Within SOGGA11, the point defect Vac_{Ti}× in TiCuAl (P-6m2) (36-atom cell) is found to have a density of states within about 0.4 eV of the Fermi level of 0.777 states/eV per atom. The (100) surface of NaNiO2 (Pmmn) (8.4 Å film) was studied in DFT-HSE06 (remark: doubtful), where its electron affinity equals 3.44 eV. Within DFT-r2SCAN, the point defect Vac_{Li}× in K₂Li₂SSe (P4mm) (24-atom cell) is found to have a mean outward shift of the defect site's first shell of neighbours of 0.103 Å and a largest shift of a host atom of 0.211 Å. CrAlSe₃ (P2₁/m) was studied in DFT (LDA), where its net moment equals 0.60 μB/atom. Within DFT-HSE06, the point defect Al_{Si} in CuSiO₃ (Pmma) (8.33% Al) (remark: not the ground state) is found to have a calculated widest gap near the Fermi level of 3.099 eV, a calculated gap between filled and empty levels of 0.183 eV, a net spin moment of the cell of 11 μB and a largest spin moment on one atom of 0.777 μB. When undoped CuSiO3 (dehydrated dioptase, R-3) is measured, the band gap is 3.52 eV (powder, 300 K, UV-VIS reflectance). Within DFT-PBEsol, ThNCl (P4/nmm) is found to have a calculated band gap of 2.25 eV. In the lab, it shows a band gap of 3.79 eV (UV-vis diffuse reflectance). Within MACE-MPA-0 (machine-learned potential), a neutral Pt-on-Mn antisite in MnPt5 (C2/m) (36-atom cell, Mn-rich) is found to have a defect formation energy of 1.33 eV. Within HISS, a film, in (010) orientation, of Fe₂P₂O₇ (about 12 Å thick, with Sn for the outermost Fe) (remark: doubtful) is found to have an ionization energy of 6.70 eV. Within DFT-HSE06, the (100) surface of NiHfAs2 (P4/nmm) (5.7 Å film) (remark: doubtful: it includes the strain energy of another functional's geometry) is found to have a surface energy of 1.46 J/m2. Pt₄GeSi (P4/mmm) was studied in DFT (LDA), where its density of states within about 0.4 eV of the Fermi level equals 0.273 states/eV per atom. Within DFT-HSE06, the (11-20) surface of CdZn₃Se₃Te (P3m1) (10.3 Å film) is found to have an electron affinity of 3.59 eV. The (110) surface of HfTa3WC5 (I4mm) (8.9 Å film) was studied in DFT-HSE06 (remark: doubtful: it includes the strain energy of another functional's geometry), where its surface energy equals 1.51 J/m2. HfZrS₄ (C2/c) was studied in r2SCAN+D3(BJ), where its volume equals 22.5 Å³/atom. A film, in (001) orientation, of Sr₃AgIn (about 11 Å thick ({110} on the underlying tetragonal axes), with Sn for the outermost In) was studied in HISS (remark: doubtful), where its density of states within about 0.2 eV of the Fermi level equals 0.556 states/eV per atom. The (100) surface of CaCo₂As₂ (P4/nmm) (6.1 Å film) was studied in DFT-r2SCAN (remark: doubtful: it includes the strain energy of another functional's geometry), where its surface energy equals 1.00 J/m2. Co₃Pd₄Ni (P-6m2) was studied in MACE-MPA-0 (machine-learned potential), where its energy of formation equals 0.08 eV/atom.